DFT results

When PtPdNi4 (F-43m) (on the lattice of MnPdNi4) is calculated with DFT (PBEsol), the calculated band gap is 0.0 eV.

When orthorhombic O2Pb (Pnnm) (external pressure of 4.5 GPa) is calculated with WC, the calculated band gap is 0.2 eV. Experiment gives O2Pb (β, P42/mnm) at ambient pressure an optical gap of 1.7 eV.

When orthorhombic Hf3N4Ta (Pmm2) (uniaxial strain ε = +2.25% along [100]) is calculated with hybrid DFT (HSE06), the calculated band gap is 0.0 eV.

When monoclinic Ca3Cl3S2SeTl3 (Cm) (uniaxial strain ε = +1% along [100]) is calculated with DFT (r2SCAN), the calculated band gap is 2.9 eV.

When La2Rh3Zn (R-3m) is calculated with hybrid DFT (HSE06), the calculated band gap is 0.0 eV.

We ran DFT-LDA on dolomite (C2CaMgO6) (uniaxial strain ε = +1% along [0001]) and found that its calculated band gap is 5.0 eV.

We ran vdW-DF3-opt2 on ScAu5 (F-43m) and found that its calculated band gap is 0.0 eV.

When TiIr2Ga (Fm-3m) (on the lattice of MnIr2Ga) is calculated with HSE12, the calculated band gap is 0.0 eV.

We ran AM05 on LuCu4In (F-43m) and found that its calculated band gap is 0.0 eV.

When rhombohedral NiSi4Ti (R-3m) is calculated with DFT-LDA, the calculated band gap is 0.0 eV.

When WZ InP ((11-20) plane strained biaxially by -0.8%) is calculated with hybrid DFT (HSE06), the calculated band gap is 1.5 eV. Measurements on InP (P63mc) find a band gap of 1.42 eV (nanostructure, 300 K, photoluminescence).

When tetragonal Cd2SiTe4 (I-42m) is calculated with DD-r²SCANH, the calculated band gap is 2.6 eV.

When monoclinic HgPb2S5Sn2 (Cm) ((010) plane strained biaxially by -0.75%) is calculated with DFT (r2SCAN), the calculated band gap is 0.7 eV.

When orthorhombic Mg3MoP4 (Pmn21) is calculated with hybrid DFT (HSE06), the calculated band gap is 1.2 eV.

We ran SCAN on tetragonal CdCo2NNi (P4/mmm) (lattice parameters set to Co2NiZnN values) and found that its calculated band gap is 0.0 eV.

We ran RS-DDH on tetragonal PtSeSr2 (P4/mmm) and found that its calculated band gap is 1.8 eV.

We ran HSE06+D3(BJ) on monoclinic BiGa3Se6 (Pm) and found that its calculated band gap is 0.5 eV.

When Ba2AuSi (R3m) is calculated with AM05, the calculated band gap is 0.0 eV.

We ran GW (G₀W₀@HSE06) on rhombohedral HSe2Ta (R3m) and found that its calculated band gap is 2.7 eV.

We ran hybrid DFT (HSE06) on cubic NiSi2 (Fm-3m) (under uniaxial strain of +3% in the [110] direction, other dimensions fixed) and found that its calculated band gap is 0.0 eV.

When tetragonal As2CoLaNi (I-4m2) (uniaxial strain ε = -2% along [001]) is calculated with DFT (PBEsol), the calculated band gap is 0.0 eV.

When cubic AlCrNiTi (F-43m) is calculated with AM05+SOC, the calculated band gap is 0.0 eV.

We ran B3LYP on trigonal HgS2Sn (P3m1) (uniaxial strain ε = +1.5% along [11-20]) and found that its calculated band gap is 1.1 eV.

We ran hybrid DFT (HSE06) on monoclinic ordered Mg0.75Cd0.25S0.25Se0.25Te0.5 (Cm) (external pressure of 2 GPa) and found that its calculated band gap is 2.5 eV.

When SiGeO4 (P2/c) is calculated with hybrid DFT (HSE06), the calculated band gap is 5.5 eV.

When Ti3Ni3GeSi2 (P-62m) is calculated with PBEsol+DMFT, the calculated band gap is 0.0 eV.

We ran hybrid DFT (HSE06) on Sr2CuO3 (Immm) (-1% biaxial strain in the (010) plane) and found that its calculated band gap is 0.0 eV. Experimentally, unstrained Sr2CuO3 (single-chain cuprate, Immm) has a band gap of 1.5 eV.

We ran r²SCAN+SOC on Nb4VRu (P4/mmm) and found that its calculated band gap is 0.0 eV.

We ran hybrid DFT (HSE06) on hexagonal GaInO7Zn4 (P63/mmc) (-3.6% equibiaxial strain in (11-20), other strain components zero) and found that its calculated band gap is 3.0 eV. Experiment gives GaInO7Zn4 (amorphous) an optical gap of 2.85 eV (298 K, nominal target composition, film Zn content differs, Tauc plot).

When orthorhombic K2PtS2 (Cmc21) (external pressure of 4 GPa) is calculated with GW (G₀W₀@PBE), the calculated band gap is 2.7 eV.

When orthorhombic Cu2GeSe3 (Imm2) is calculated with HSE12s (remark: doubtful), the calculated band gap is 0.3 eV. In experiments on it, the band gap is 0.8 eV (thermal gap).

We ran HISS on monoclinic GeLi2S2Se2Sr (C2) and found that its calculated band gap is 3.1 eV.